First-principles data

[LAK] Ag (space group Fm-3m): V/N = 19.4 Å³ per atom; vs measured: volume = 16.87 Å³/atom (diffraction)
[PBEsol] Rb2O6IBr (space group Cm), on the lattice of Cs2O6IBr: lowest q = 0 optical phonon frequency ν_opt (minus sign if imaginary) = 39.59 cm-1, average electronic part of the relative permittivity = 3.080, long-wavelength index of refraction (isotropic average) = 1.755
[MACE-MPA-0 (machine-learned potential)] MgCdZnO3 (space group P3m1): V/N = 11.1 Å³ per atom
[EAM (force field)] PtPdNi2 (space group I-4m2): elastic stiffness c44 = 79.98 GPa, νH = 0.380, longitudinal acoustic velocity (polycrystalline average) = 4.479 km/s, polycrystalline transverse sound velocity = 1.970 km/s, θD from elastic constants = 283.2 K
[PBE] HfZr2C3 (space group P-3m1), on the lattice of HfTa2C3: mean nearest-neighbour distance = 2.261 Å, average nearest-neighbor distance at the 6-coordinate Zr site = 2.271 Å
[PBEsol] Mg2CdPbO4 (space group P4mm) (remark: doubtful: it includes the strain energy of another functional's geometry): heat of formation = -1.58 eV per atom
[PBE] In2AsSb (space group P3m1), +3% biaxial strain in the (0001) plane (remark: without LO-TO splitting): maximum zone-center phonon frequency (no LO-TO splitting) = 183 cm-1
[revPBE] MnFePd6 (space group P4/mmm): total magnetic moment per atom = 1.11 Bohr magnetons per atom
[WC] GaSn2N (space group P63/mmc): V/N = 19.1 Å³ per atom
[PET-OMat-S (machine-learned potential)] Ag3PO4 (space group C2/c): V/N = 14.5 Å³ per atom; vs measured: Ag3PO4 (P-43n): volume = 13.68 Å³/atom (diffraction)
[PBEsol] alpha-CsPbI3 (remark: without LO-TO splitting): maximum zone-center phonon frequency (no LO-TO splitting) = 77 cm-1
[PBE+D3(BJ)] TiMoS4 (space group P-6m2): unit cell dimension a = 3.219 Å, cell parameter along the c axis = 11.85 Å, density ρ = 4.248 g/cm3, mean nearest-neighbour distance = 2.410 Å, minimum distance from Ti to its nearest neighbors = 2.406 Å, d_max from Ti to its first coordination shell = 2.406 Å